Simulation summary

| formula | symmetry | system | expt. | functional | remark | volume [Å³ per atom] |
|---|---|---|---|---|---|---|
| α-cristobalite germanium dioxide | - | - | GeO2 (P42/mnm): volume 9.26 Å³/atom (diffraction) | DFT-r2SCAN | - | 14.7 |
| Al5SeP4 | R-3m, #166 | - | - | DFT-r2SCAN | - | 16.8 |
| CsTlTcFCl5 | P4mm, #99 | - | - | DFT-r2SCAN | - | 27.2 |
| calcium carbide-III | - | - | CaC2 (P-1): volume 16.32 Å³/atom (diffraction) | PET-OMAD-S (machine-learned potential) | - | 15.7 |
| UV2 | Fd-3m, #227 | +4.5% uniaxial strain along [001] | - | N12 | - | 16.1 |
| Sn6SSe4Te | P3m1, #156 | - | - | DFT-PBEsol | - | 26.6 |
| C18H12Br4 | P-1 | - | - | r2SCAN+D3(BJ) | - | 12.6 |
| B1 thallium chloride | - | +2% biaxial strain in the (110) plane | unstrained TlCl (Pm-3m): volume 29.68 Å³/atom (diffraction) | PET-OMat-S (machine-learned potential) | - | 35.4 |
| Nb5W4Co | P4/mmm, #123 | +1.5% biaxial strain in the (100) plane | - | DFT-PBEsol | not the ground state; doubtful | 16.3 |
| Ba2ScBiN6 | P4/mmm, #123 | +0.8% uniaxial strain along [110] | - | CHGNet 0.3.0 (machine-learned potential) | - | 16.6 |
| MgTiPd2 | Cmmm, #65 | - | - | DFT-r2SCAN | - | 15.8 |
| InAlS2 | I-42d | - | - | DFT-PBEsol | - | 23.5 |
| Nb8Re | I4/mmm, #139 | - | - | r2SCAN+rVV10 | - | 17.4 |
| ZrIr8 | I4/mmm, #139 | - | - | SG4 | - | 14.6 |
| HfZr3Co4Fe4In4 | P-43m, #215 | - | - | DFT-r2SCAN | - | 14.9 |
| SrRhIrGe2 | I-4m2, #119 | +1.5% biaxial strain in the (110) plane | - | LAK | - | 20.3 |